Computed values

Q: What does PBE+D3(BJ) give for ordered AlAs0.5Sb0.5 (P-4m2, tetragonal) ((001) biaxial strain, ε = -0.75%)?
A: The average volume per atom is 25.7 A^3/atom.

Task: estimate the PET-OMAD-S (machine-learned potential) result for ordered Na0.5Li2.5Sb (P3m1, trigonal).
Answer: average volume per atom 20.8 A^3/atom

Q: What does DFT (PBEsol) give for Ti2MoAl5 (P4/mmm, tetragonal)?
A: The average volume per atom is 15.3 A^3/atom.

Task: estimate the rSCAN result for ordered Ga0.5Al0.5N (P3m1, trigonal) ((0001) biaxial strain, ε = +2%).
Answer: average volume per atom 11.4 A^3/atom

Task: estimate the DFT (PBEsol) result for zinc-blende beryllium telluride.
Answer: average volume per atom 22.0 A^3/atom

As measured, unstrained CaZn2P2 (P-3m1) has a volume of 19.31 Å³/atom (diffraction).
Task: estimate the r2SCAN meta-GGA result for CaZn2P2 (P-3m1, trigonal) (-1% axial strain in the [0001] direction).
Answer: average volume per atom 18.9 A^3/atom

As measured, unstrained ScSe (Fm-3m) has a volume of 20.09 Å³/atom (diffraction).
Task: estimate the DFT (PBEsol) result for rock-salt ScSe (Fm-3m) (+1.5% uniaxial strain along [110]).
Answer: average volume per atom 19.7 A^3/atom

When SrC2 (I4/mmm) is measured, the volume is 19.09 Å³/atom (diffraction).
Task: estimate the MACE-MPA-0 (machine-learned potential) result for tetragonal strontium acetylide (I4/mmm, tetragonal).
Answer: average volume per atom 18.9 A^3/atom

Measurements on YGa2 (P6/mmm) find a volume of 21.05 Å³/atom (diffraction).
Task: estimate the DFT (PBEsol) result for YGa2 (P6/mmm, hexagonal).
Answer: average volume per atom 20.2 A^3/atom

As measured, unstrained MgB2 (P6/mmm) has a volume of 9.68 Å³/atom (diffraction).
Q: What does DFT (PBE) give for hexagonal magnesium diboride (-0.8% axial strain in the [0001] direction)?
A: The average volume per atom is 9.5 A^3/atom.

In experiments on KYS2 (R-3m), the volume is 25.54 Å³/atom (293 K, diffraction).
Task: estimate the MACE-MPA-0 (machine-learned potential) result for KYS2 (R-3m, rhombohedral).
Answer: average volume per atom 26.3 A^3/atom

Task: estimate the r2SCAN meta-GGA result for HfTi2CN2 (P-3m1, trigonal).
Answer: average volume per atom 10.5 A^3/atom

Q: What does r2SCAN meta-GGA give for RhPtCuAl3 (P4mm, tetragonal)?
A: The average volume per atom is 13.5 A^3/atom.

Q: What does DFT (PBEsol) give for Ti2AlN (P63/mmc) (+0.5% biaxial strain in the (0001) plane)?
A: The average volume per atom is 13.0 A^3/atom.

In the lab, AgTi3 (P4/mmm) shows a volume of 17.31 Å³/atom (diffraction).
Q: What does r2SCAN meta-GGA give for AgTi3 (I4/mmm, tetragonal)?
A: The average volume per atom is 16.9 A^3/atom.

Measurements on YBi2O4Cl (P4/mmm) find a volume of 16.46 Å³/atom (diffraction).
Q: What does DFT (PBEsol) give for YBi2O4Cl (P4/mmm, tetragonal)?
A: The average volume per atom is 16.3 A^3/atom.

Measurements on RbBr (Fm-3m) at ambient pressure find a volume of 40.65 Å³/atom (diffraction).
Task: estimate the DFT (PBEsol) result for NaCl-type rubidium bromide (under an applied pressure of 4.5 GPa).
Answer: average volume per atom 33.0 A^3/atom

Experiment gives Tl (P63/mmc) a volume of 28.04 Å³/atom (5 K, diffraction).
Task: estimate the DFT (PBE) result for alpha-elemental thallium.
Answer: average volume per atom 31.6 A^3/atom

When SrO (Fm-3m) at ambient pressure is measured, the volume is 14.99 Å³/atom (diffraction).
Q: What does DFT (PBE) give for rock-salt strontium monoxide (under an applied pressure of 12 GPa)?
A: The average volume per atom is 15.7 A^3/atom.

Q: What does r2SCAN meta-GGA give for CaNi2Si2 (I4/mmm, tetragonal)?
A: The average volume per atom is 15.2 A^3/atom.

Experimentally, Li2Se (Fm-3m) has a volume of 18.05 Å³/atom (diffraction).
Q: What does PW91 give for antifluorite dilithium selenide?
A: The average volume per atom is 18.1 A^3/atom.

Experiment gives HfN (Fm-3m) at ambient pressure a volume of 11.53 Å³/atom (diffraction).
Task: estimate the DFT-LDA result for rock-salt hafnium(III) nitride (Fm-3m, cubic) (under an applied pressure of 20 GPa).
Answer: average volume per atom 10.5 A^3/atom

Task: estimate the PBE+D3(BJ) result for Al2PAs (P-4m2) (-1% biaxial strain in the (001) plane).
Answer: average volume per atom 21.3 A^3/atom

Task: estimate the DFT (PBEsol) result for ordered Al0.25Ga0.75Sb (P-43m, cubic).
Answer: average volume per atom 28.7 A^3/atom